HSE06@PBE gives ordered GeS0.5Se0.5 in Pmc21 a calculated energy gap of 1.49 eV. Experiment gives GeS0.5Se0.5 (alloy, Pnma) a band gap of 1.38 eV (polarised absorption and photoreflectance).
PBE+D3(BJ) predicts that a neutral W vacancy (site 3 of 4) in W2SeTe3 in Pm (24-atom cell) has an average DOS within approximately ±0.4 eV of the Fermi level of 0.445 states/eV per atom.
PET-OMAD-S (machine-learned potential) gives In2Al3Ga3N2As6 in C2 a formation enthalpy of -0.30 eV atom⁻¹.
r2SCAN predicts that Sn8Ge4Pb3Si in P3m1 has a formation enthalpy of 0.15 eV atom⁻¹.
PBE+D3(BJ) gives an ultrathin sheet of WS3 (tungsten trisulphide) in P4/ncc (3L) an electron affinity of 4.79 eV.
MS2 gives Ag3 Co3 Cu3 In1 Pd2 in P3m1 a magnetization M of 0.46 μB per atom.
optB88-vdW gives a (0001) slab of ilmenite LN (slab thickness = 9.4 Å) an ionization energy of 6.95 eV.
MACE-MPA-0 (machine-learned potential) gives LiAg2Au in Fmmm an energy of mixing ΔE_mix (reference states: LiAg3 and LiAu3, both in space group I4/mmm) of -36.39 meV atom⁻¹.
PBE+D3(BJ) predicts that C1 Ge1 Si2 in R3m has a formation enthalpy of 0.38 eV atom⁻¹.
PBEsol predicts that Hf1 N3 Zr2 in I4/mmm has an atomic volume of 11.7 Å³ per atom.
PET-OMAD-S (machine-learned potential) predicts that a (100) slab of orthorhombic iridium monosilicide (slab thickness = 8.3 Å) has a surface energy per unit area of 2.77 J m-2.
PBEsol gives orthorhombic InS in Pnnm a lattice constant a of 4.367 Å, a lattice constant b of 10.67 Å, a c-axis lattice parameter of 3.946 Å, a ρ_calc of 5.305 g/cm^3, an average nearest-neighbor distance ⟨dNN⟩ of 2.514 Å and a min. internuclear distance of 2.514 Å. In the lab, it shows a = 4.443, b = 10.642, c = 3.94 Å (diffraction, on the paper's own axes) and a density of 5.18 g/cm³.
HSE06 gives an ultrathin sheet of As1 Ga1 Se2 Te1 in Cm (1L) a calculated energy gap of 0.19 eV.
PBE0@PBE gives an ultrathin sheet of ordered W0.5Mo0.5Se2 in Cm (2L) (remark: doubtful) an ionization energy of 5.57 eV.
PET-OMAD-S (machine-learned potential) gives ordered Cd0.25Mg0.75S0.75Se0.25 in R3m an atomic volume of 23.9 Å³ per atom.
PBEsol predicts that Al3 In2 N6 Sc1 in P31m has an atomic volume of 12.7 Å³ per atom.
RPBE gives Pt3 Si2 in Cmcm an average DOS within approximately ±0.4 eV of the Fermi level of 0.336 states/eV per atom.
PBE+D3(BJ) predicts that the (11-20) surface of KCaCO3F in P-6m2 (10.2 Å film) has an electron affinity of 1.17 eV.
SCAN gives neutral V_Y in Bi2 Li3 Y1 in P-3m1 (36-site supercell) (remark: doubtful) an average DOS within approximately ±0.4 eV of the Fermi level of 0.248 states/eV per atom.
LDA gives a (11-20) slab of C1 Si4 in R3m (slab thickness = 3.5 Å) a calculated energy gap of 0.68 eV. When Si0.8C0.2 (alloy, amorphous) is measured, the band gap is 2.0 eV (film, plasma-deposited from SiH4 and C2H4).
PBE gives C1 Si3 in P3m1 an average DOS within approximately ±0.4 eV of the Fermi level of 0.207 states/eV per atom.
SevenNet-0 (machine-learned potential) predicts that a neutral Al-on-Y antisite in Y2Ni8GaAl in Cmmm (36-atom cell, from the pure elements) has a defect formation enthalpy ΔHf of 1.52 eV.
WC gives rock-salt YN in Fm-3m a polycrystalline P-wave velocity of 7.570 km s⁻¹, a transverse wave speed cT in a polycrystalline solid of 4.625 km s⁻¹ and an elastic-constant Debye temperature TD of 625.5 K.
PET-OMAD-S (machine-learned potential) predicts that Hf_Sb (site 2 of 4) in ordered Sb2S1.5Te1.5 in P1 (1-in-12 replacement) has a substitution energy of -2.89 eV.
PBEsol gives Ta_Nb (next to 2 C and 4 N) in C1 N2 Nb2 W1 in Amm2 (1-in-10 replacement) an average DOS within approximately ±0.4 eV of the Fermi level of 0.173 states/eV per atom.
AM05 predicts that neutral Cd_Mg in ordered Mg0.25Cd0.25Zn0.5O in Pm (pure-element reservoirs, 32-atom supercell) (remark: doubtful: it includes the strain energy of another functional's geometry) has a defect formation enthalpy ΔHf of 3.20 eV.
HSE06@PBE predicts that the (100) surface of GaPO4 in I-4 (9.9 Å film) has a calculated minimum direct energy gap of 5.145 eV. Measurements on bulk GaPO4 (P3121) find a band gap of 7.1 eV.
PBEsol predicts that a (10-10) slab of Cr1 Pd1 Sb2 in P-3m1 (slab thickness = 10.6 Å) has a magnetization M of 0.74 μB per atom.
LDA predicts that W2Si3Ge in Amm2 has an average DOS within approximately ±0.2 eV of the Fermi level of 0.110 states/eV per atom.
PBEsol gives a (110) slab of Co1 Mn1 Ni1 Pd1 in Pmm2 (slab thickness = 8.5 Å) a magnetization M of 1.61 μB per atom.
PBEsol gives a (11-20) slab of Mo1 N2 Zr1 in P-6m2 (slab thickness = 8.8 Å) a surface energy per unit area of 2.29 J m-2.
WC gives a (100) slab of TiSi (titanium monosilicide) in Cmmm (slab thickness = 10.9 Å) a calculated energy gap of 0.00 eV. Measurements on bulk TiSi (Pnma) find a band gap of 0 eV (metallic, no gap).